DFT results

Q: What does DFT-LDA give for NiSnSb2 in R3m, No. 160?
A: The enthalpy of formation is 0.11 eV per atom.

Task: estimate the PBE+D3(BJ) result for rock-salt zinc monoxide (shear strain of +3% between the [110] and [001] directions).
Answer: strain energy 2.305 meV atom⁻¹ and shear stress component 2.500 GPa

Task: estimate the DFT-LDA result for RhNiCu in I4mm, No. 107.
Answer: near-Fermi-level density of states (DOS, window half-width ≈ 0.2 eV) 1.628 states/eV per atom, Fermi velocity averaged over the Fermi surface 2.238 10⁵ m/s and largest local spin magnetic moment μ_spin 0.000 μ_B

Task: estimate the WC result for a 2D sheet of Hf2VSe6 (biaxial strain ε∥ = +1%).
Answer: computed bandgap 0.00 eV

Q: What does DFT (PBEsol) give for In3P2Sb in P3m1, No. 156 (biaxial ε∥ = +1%, (0001) plane)?
A: The lattice strain perpendicular to the (0001) planes is -0.598 %.

Q: What does r2SCAN+D3(BJ) give for LiCuCl2 in R-3m (at 9 GPa)?
A: The hole eff. mass (directional harmonic avg.) is 1.409 m0.

Task: estimate the MACE-MPA-0 (machine-learned potential) result for Ge5Si7 in Cm (+1% biaxial strain in the (001) plane, other dimensions held).
Answer: strain energy 2.397 meV atom⁻¹ and avg. in-plane stress (+ = tension) 1.737 GPa

Task: estimate the DFT (PBEsol) result for Heusler MnCo2Si (pressure: 2.5 GPa).
Answer: near-Fermi-level density of states (DOS, window half-width ≈ 0.2 eV) 0.298 states/eV per atom, Fermi velocity averaged over the Fermi surface 5.223 10⁵ m/s, spin polarisation in the vicinity of the Fermi level 96.05 %, largest local spin magnetic moment μ_spin 2.925 μ_B, orientationally averaged unscreened plasma frequency 4.699 eV and directionally averaged resistivity–mean free path product 12.68 10⁻¹⁶ Ω m²
Experiment gives MnCo2Si (L21, Fm-3m) at ambient pressure an ordered moment of 3.6 μB (for Mn).

Q: What does DFT (PBEsol) give for perovskite SrTaNO2 in I4/mcm (+3% biaxial strain in the (100) plane)?
A: The mean atomic volume is 13.4 Å³/atom.

Q: What does RPBE give for MnS2 (manganese disulphide) in Pnnm, No. 58 (biaxial ε∥ = +4.5%, (001) plane) (remark: doubtful)?
A: The near-Fermi-level density of states (DOS, window half-width ≈ 0.2 eV) is 0.293 states/eV per atom.

Q: What does MACE-MPA-0 (machine-learned potential) give for Pt5InAs in P4/mmm?
A: The enthalpy of formation is -0.34 eV per atom.

Task: estimate the MACE-MPA-0 (machine-learned potential) result for Bi2O2Se (bismuth oxyselenide) in I4/mmm, No. 139 (pressure: 3 GPa) (remark: without LO-TO splitting).
Answer: highest phonon wavenumber at q = 0 (without LO–TO splitting) 430 cm^-1

Task: estimate the r2SCAN meta-GGA result for RuRh in R-3m.
Answer: near-Fermi-level density of states (DOS, window half-width ≈ 0.2 eV) 0.963 states/eV per atom and Fermi velocity averaged over the Fermi surface 6.591 10⁵ m/s

Q: What does r2SCAN+rVV10 give for La2RuAlO6 in P4/mmm, No. 123 (pressure: 4.5 GPa)?
A: The near-Fermi-level density of states (DOS, window half-width ≈ 0.2 eV) is 0.164 states/eV per atom, the spin polarisation in the vicinity of the Fermi level is -83.06 % and the largest local spin magnetic moment μ_spin is 0.749 μ_B.

Q: What does HSEsol give for VSe2 in P-3m1?
A: The computed bandgap is 0.00 eV.

Q: What does MACE-MPA-0 (machine-learned potential) give for SrCoSO in Cmcm (remark: not the ground state)?
A: The lowest zone-center optical phonon frequency (negative if imaginary) is 20.85 cm^-1.

Task: estimate the PBE+U result for BaMn2Al2O6 in I-42m, No. 121.
Answer: lattice parameter along the a axis 10.18 Å and unit-cell parameter c 7.314 Å

Q: What does r2SCAN meta-GGA give for HfZrSe4 in P-4m2 (remark: doubtful)?
A: The orientationally averaged electronic relative permittivity εr,∞ is 13.85.

Q: What does PET-OMat-S (machine-learned potential) give for wurtzite aluminium antimonide (uniaxial [0001] strain of -1.5%)?
A: The strain energy is 1.937 meV atom⁻¹ and the uniaxial stress (tension positive) is -1.390 GPa.

Task: estimate the DFT (PBEsol) result for delta-Pd2Al3 in P-3m1 (+3% biaxial strain in the (11-20) plane).
Answer: mean atomic volume 16.3 Å³/atom

Task: estimate the DFT-LDA result for GeSiC2 in Pmm2, No. 25.
Answer: enthalpy of formation 0.66 eV per atom

Q: What does DFT-LDA give for zinc-blende MgSe in F-43m?
A: The shear modulus (VRH average) is 15.57 GPa, the Hill-averaged Young's modulus is 42.40 GPa, the c11 is 62.54 GPa, the c12 is 45.43 GPa and the c44 is 23.22 GPa.

Task: estimate the DFT (PBE) result for Al2AsSb in P-4m2, No. 115.
Answer: electron band mass 0.11 m0

Task: estimate the EAM (force field) result for Ni3CuAl4 in R-3m, No. 166 (biaxial ε∥ = -2%, (0001) plane).
Answer: strain energy 6.799 meV atom⁻¹ and avg. in-plane stress (+ = tension) -4.350 GPa

Task: estimate the DFT (PBEsol) result for InTe (indium(II) telluride) in Fm-3m, No. 225 (pressure: 4 GPa).
Answer: mean atomic volume 27.3 Å³/atom
When InTe (Fm-3m) at ambient pressure is measured, the volume is 29.22 Å³/atom (diffraction).

Task: estimate the MACE-MPA-0 (machine-learned potential) result for V4HfCN4 in R3m, No. 160 (remark: without LO-TO splitting).
Answer: highest phonon wavenumber at q = 0 (without LO–TO splitting) 547 cm^-1

Task: estimate the DFT (PBE) result for MnFe2Pd2Ni7 in Pmm2, No. 25 (uniaxial [010] strain of +1.6%).
Answer: lattice parameter along the a axis 3.601 Å, b-axis length 3.712 Å, unit-cell parameter c 10.88 Å, calculated density 9.024 g/cm^3, mean NN distance 2.527 Å and shortest Fe nearest-neighbour distance 2.458 Å

Q: What does rVV10 give for L11 CuNi?
A: The magnetization M is 0.00 μB/atom.

Q: What does r2SCANh give for berlinite (aluminum orthophosphate) (pressure: 10 GPa)?
A: The computed minimum direct band gap is 7.947 eV.

Q: What does DFT (PBEsol) give for SrPbAsI in Pmm2, No. 25 (pressure: 2 GPa)?
A: The d_max from I to its first coordination shell is 3.126 Å and the ΔV/V0 is -8.494 %.

Task: estimate the PET-OMAD-S (machine-learned potential) result for In2PAs in Pmm2, No. 25.
Answer: mean atomic volume 26.8 Å³/atom

Q: What does DFT (PBEsol) give for wurtzite InAs in P63mc?
A: The mean atomic volume is 28.1 Å³/atom.
As measured, InAs (F-43m) has a volume of 27.79 Å³/atom (diffraction).